Computed values

At the PBE+U level, Na2AgMnO3 (space group P42/mnm) shows a V/N of 13.6 Å³/atom. At the r²SCAN level, trigonal GeSi2 (space group P3m1) (-1% uniaxial strain parallel to [0001]) shows a mh* (harmonic average over directions) of 0.190 m0, a strain energy Es of 1.201 meV per atom and a uniaxial stress (tension positive) of -1.843 GPa. At the PBEsol level, orthorhombic Li2AgCl3 (lithium silver chloride) (space group Immm) shows a lowest Γ-point phonon frequency excluding acoustic modes (imaginary reported as negative) of 44.77 cm^-1, a one-third of the trace of the high-frequency dielectric tensor of 3.745 and a long-wavelength refractive index n∞ averaged over polarisation directions of 1.935. According to r2SCAN+rVV10, trigonal InGa3Se3S (space group P3m1) has an elastic modulus C13 of 11.02 GPa, an elastic modulus C33 of 33.34 GPa and an elastic modulus C44 of 9.32 GPa. According to r²SCAN, ScCu2GaO4 (space group P-3m1) (+3% biaxial strain in the (0001) plane, other dimensions held) has a lowest Γ-point phonon frequency excluding acoustic modes (imaginary reported as negative) of 56.60 cm^-1. According to PBE, Al10P8SbAs (space group Pm) (on the lattice of Ga10P8SbAs) has a mean distance to the closest neighbouring atom of 2.399 Å and an Al-site bond length averaged over the 4 nearest neighbours of 2.427 Å. According to MACE-MPA-0 (machine-learned potential), hexagonal K2CuNbO4 (potassium copper niobium oxide) (space group P-6m2) has a V/N of 16.3 Å³/atom. According to PBE, CsCl-type RuSi (space group Pm-3m) (+2% biaxial strain in the (001) plane) has a mean density of states in a window of roughly ±0.2 eV centred on EF of 0.138 states/eV per atom, a strain energy Es of 16.64 meV per atom and a mean in-plane stress σ∥ (positive = tensile) of 10.43 GPa. According to PBE+U, orthorhombic Gd3Pd2Ni11B2 (gadolinium palladium nickel boride) (space group Cmmm) has a highest spin magnetic moment among all atomic sites of 6.920 μB. According to PET-OMat-S (machine-learned potential), cubic V2HfSi (vanadium hafnium silicide) (space group Fm-3m) has a heat of formation of -0.12 eV atom⁻¹. According to PBE+U, orthorhombic LiSnVO4 (lithium tin vanadium oxide) (space group Imma) has a unit cell dimension a of 6.038 Å, a b of 6.277 Å and a cell length c of 8.884 Å. At the SCAN level, tetragonal AgAu2N (silver gold nitride) (space group P4/mmm) shows a lowest Γ-point phonon frequency excluding acoustic modes (imaginary reported as negative) of -30.44 cm^-1. At the PBEsol level, monoclinic Mg2Sb2O7 (space group C2/m) shows a me* of 0.33 m0. According to PBEsol, hexagonal Ba3FeN3 (barium iron nitride) (space group P6_3/m) ((0001)-plane biaxial strain: -4.5%) has a mean density of states in a window of roughly ±0.4 eV centred on EF of 0.352 states/eV per atom, a highest spin magnetic moment among all atomic sites of 1.409 μB, a strain energy Es of 31.45 meV per atom and a mean in-plane stress σ∥ (positive = tensile) of -6.136 GPa. At the revPBE+D3(BJ) level, tetragonal RbNaPb2F6 (rubidium sodium lead fluoride) (space group P4/mmm) shows a mh* (harmonic average over directions) of 1.323 m0. In experiments on unstrained AlNi3 (L12, Pm-3m), the saturation moment per atom is 0.0575 μB. According to LDA, γ′-AlNi3 (space group Pm-3m) (on the lattice of MnNi3) has a total magnetic moment per atom of 0.00 μ_B/atom. Measurements on W0.75Mo0.25S2 (alloy, P63/mmc) find a band gap of 2.27 eV (1 layer, 300 K, scanning tunnelling spectroscopy). At the rev-vdW-DF2 level, hexagonal ordered W0.75Mo0.25S2 (space group P-6m2) ((0001)-plane biaxial strain: -0.75%) shows a computed Eg of 0.81 eV. At the HSE06 level, NaBr2F (space group P4/mmm) shows a computed Eg of 1.50 eV. At the PET-MAD-S 1.6 (machine-learned potential) level, rhombohedral Nb7Co6 intermetallic (space group R-3m) ((0001)-plane biaxial strain: +4.5%) shows a V/N of 15.0 Å³/atom. At the PBEsol level, NiPt (space group Pm-3m) shows a mean density of states in a window of roughly ±0.2 eV centred on EF of 1.762 states/eV per atom and an average vF of 3.065 10⁵ m/s. According to PET-MAD-S 1.6 (machine-learned potential), trigonal CaGeMoO6 (space group P312) (in the unit cell of SrGeMoO6) has an elastic modulus C44 of 23.49 GPa, a Poisson's ratio (Voigt–Reuss–Hill average) of 0.301, a longitudinal sound velocity vl (polycrystalline) of 5.646 km s⁻¹, a transverse acoustic velocity vT in polycrystalline form of 3.010 km s⁻¹ and a Debye temperature from elastic wave velocities of 422.3 K. According to PBE+D3(BJ), hexagonal MoCrS4 (molybdenum chromium sulfide) (space group P-6m2) ((0001)-plane biaxial strain: -1.2%) has a lowest Γ-point phonon frequency excluding acoustic modes (imaginary reported as negative) of 38.88 cm^-1. At the PBE+U level, BaCdNi4O8 (space group Imm2) shows a unit cell dimension a of 8.187 Å, a b of 9.122 Å and a cell length c of 5.143 Å. At the revPBE level, cubic Pd3Li intermetallic (space group Pm-3m) (in the unit cell of Pd3Sn) shows a lowest Γ-point phonon frequency excluding acoustic modes (imaginary reported as negative) of 100.7 cm^-1. At the PBE level, orthorhombic Li3PS2Se2 (space group Fmm2) shows a mh* (harmonic average over directions) of 1.442 m0, a G_Hill of 7.55 GPa and a VRH Young's modulus of 19.87 GPa. At the PET-MAD-S 1.6 (machine-learned potential) level, tetragonal PbSiGe2 (space group P-4m2) shows a heat of formation of 0.19 eV atom⁻¹. At the LDA level, orthorhombic SnSi3C2Ge2 (space group Cmm2) (under 5 GPa pressure) shows a computed Eg of 0.00 eV. According to MACE-MPA-0 (machine-learned potential), Co4GeSi3 (space group R3) (-1% biaxial strain in the (0001) plane) has a strain energy Es of 3.109 meV per atom and a mean in-plane stress σ∥ (positive = tensile) of -4.544 GPa. At the PBE+D3(BJ) level, monoclinic ordered MoS1.75Se0.25 (space group Cm) (+1.5% uniaxial strain parallel to [010]) shows a V/N of 17.7 Å³/atom. As measured, MoC (phase not stated) at ambient pressure has a band gap of 0 eV (a metal, no gap). At the RPBE level, WC-type MoC (under 6 GPa pressure) shows a computed Eg of 0.00 eV. According to TPSS, monoclinic Mg3Zn5SSe7 (space group Pm) ((010)-plane biaxial strain: +3%) has a mh* (harmonic average over directions) of 0.329 m0. At the rSCAN level, rhombohedral Li3Fe3NiO8 (lithium iron nickel oxide) (space group R-3m) shows a total magnetic moment per atom of 1.00 μ_B/atom.